Computed values

We ran DFT-HSE06 on Pb4SSe3 (Pmm2) and found that its calculated largest energy gap near the Fermi level is 0.657 eV and its calculated HOMO-LUMO gap is 0.657 eV. We ran DFT-HSE06 on Sb substituting for Se in MgIn2Se4 (Fd-3m) (12.5% Sb) and found that its calculated largest energy gap near the Fermi level is 0.564 eV and its calculated HOMO-LUMO gap is 0.000 eV. When Ca substituting for Na in Na4BeAlSi4O12Cl (I-4) (1 in 8) is calculated with DFT-HSE06, the calculated largest energy gap near the Fermi level is 6.092 eV and the calculated HOMO-LUMO gap is 0.000 eV. When Al6C3N2 (R-3m) is calculated with DFT-HSE06, the calculated largest energy gap near the Fermi level is 0.384 eV and the calculated HOMO-LUMO gap is 0.384 eV. We ran DFT-HSE06 on Sn on the Ru site in Ba2LaRuO6 (R-3) (1 in every 4 substituted) (remark: not the ground state) and found that its calculated largest energy gap near the Fermi level is 1.863 eV, its calculated HOMO-LUMO gap is 0.000 eV, its M_tot per cell is 8 μ_B and its largest on-site spin moment is 1.699 μ_B. We ran DFT-HSE06 on Zr substituting for V in V4Co5Sb5 (I-4) (1 in 8) and found that its calculated largest energy gap near the Fermi level is 1.215 eV and its calculated HOMO-LUMO gap is 0.000 eV. When Se on the O site in hexagonal delafossite ScCuO2 (1 in every 16 substituted) is calculated with DFT-HSE06, the calculated largest energy gap near the Fermi level is 3.182 eV and the calculated HOMO-LUMO gap is 3.182 eV. Experiment gives undoped ScCuO2 (phase not stated) an optical gap of 3.3 eV. We ran HLE16 on ZrW2O8 (Pmn21) and found that its calculated largest energy gap near the Fermi level is 3.435 eV and its calculated HOMO-LUMO gap is 3.435 eV. Experiment gives ZrW2O8 (P213) a band gap of 4.0 eV (powder). When a neutral H interstitial in CsAgZrF6 (P312) (supercell of 27 atoms) is calculated with r2SCANh, the calculated largest energy gap near the Fermi level is 3.391 eV, the calculated HOMO-LUMO gap is 1.657 eV, the M_tot per cell is 1 μ_B and the largest on-site spin moment is 0.262 μ_B. When Cl on the F site in K4H3F (Pm-3m) (1 in every 4 substituted) is calculated with DFT-HSE06, the calculated largest energy gap near the Fermi level is 4.537 eV and the calculated HOMO-LUMO gap is 4.537 eV. When a neutral Fe interstitial in KFeCr2O8 (C2/m) (36-atom cell) is calculated with DFT-HSE06 (remark: not the ground state; doubtful), the calculated largest energy gap near the Fermi level is 1.046 eV. When Ga6P2As3Sb (Pm) is calculated with DFT-HSE06, the calculated largest energy gap near the Fermi level is 1.123 eV and the calculated HOMO-LUMO gap is 1.123 eV. We ran WC on ferroelectric LiNbO3 (R3c) and found that its calculated largest energy gap near the Fermi level is 3.531 eV and its calculated HOMO-LUMO gap is 3.531 eV. As measured, it has an optical gap of 3.8 eV (single crystal, approximate, absorption edge at 330 nm). When a neutral Cu-on-Se antisite (site 2 of 2) in YScCu2O2Se2 (P4mm) (32-atom cell) is calculated with RS-DDH, the calculated largest energy gap near the Fermi level is 0.921 eV and the calculated HOMO-LUMO gap is 0.000 eV. We ran rev-vdW-DF2 on Sb on the Sn site (site 4 of 5) in Sn5Ge3O8 (Pmm2) (1 in every 10 substituted) and found that its calculated largest energy gap near the Fermi level is 0.298 eV and its calculated HOMO-LUMO gap is 0.000 eV. When Al on the C site in Rb2CN2 (C2/m) (1 in every 7 substituted) is calculated with MS0, the calculated largest energy gap near the Fermi level is 1.581 eV and the calculated HOMO-LUMO gap is 0.659 eV. When neutral antisite S on the Te sublattice (site 4 of 4) in WMoS2Te2 (Pm) (supercell of 24 atoms) is calculated with DD-PBE0, the calculated largest energy gap near the Fermi level is 0.941 eV and the calculated HOMO-LUMO gap is 0.941 eV. We ran DD-RSH-CAM on BaZn2B2O6 (P-1) and found that its calculated largest energy gap near the Fermi level is 7.332 eV and its calculated HOMO-LUMO gap is 7.332 eV. When a neutral Tl-on-I antisite (next to 1 Fr and 5 Tl) in FrTl3I4 (Cmmm) (32-atom cell) is calculated with DFT-HSE06, the calculated largest energy gap near the Fermi level is 1.727 eV, the calculated HOMO-LUMO gap is 0.629 eV, the M_tot per cell is 2 μ_B and the largest on-site spin moment is 0.539 μ_B. We ran DFT-HSE06 on N on the O site (site 4 of 4) in HfSn3O8 (P2) (1 in every 16 substituted) and found that its calculated largest energy gap near the Fermi level is 3.223 eV, its calculated HOMO-LUMO gap is 3.223 eV, its M_tot per cell is 1 μ_B and its largest on-site spin moment is 0.775 μ_B. When MgZn3Te4 (Amm2) is calculated with DFT-HSE06, the calculated largest energy gap near the Fermi level is 2.174 eV and the calculated HOMO-LUMO gap is 2.174 eV. Measurements on MgZn3Te4 (alloy, F-43m) find a band gap of 2.4 eV (UV-vis-NIR transmittance). When Bi on the Mg site in orthorhombic MgGeN2 (1 in every 8 substituted) is calculated with DFT (LDA), the calculated largest energy gap near the Fermi level is 1.370 eV and the calculated HOMO-LUMO gap is 0.000 eV. Measurements on MgGeN2 (Pna21) find a band gap of 4.28 eV (film, optical transmittance). We ran DFT-HSE06 on I on the S site (next to 2 Pd and 1 S) in PtPdS4 (P21/c) (12.5% I doping) and found that its calculated largest energy gap near the Fermi level is 0.549 eV and its calculated HOMO-LUMO gap is 0.000 eV. We ran DFT-HSE06 on Br on the I site (site 2 of 2) in InSnI3 (Cmcm) (1 in every 18 substituted) and found that its calculated largest energy gap near the Fermi level is 2.153 eV and its calculated HOMO-LUMO gap is 2.153 eV.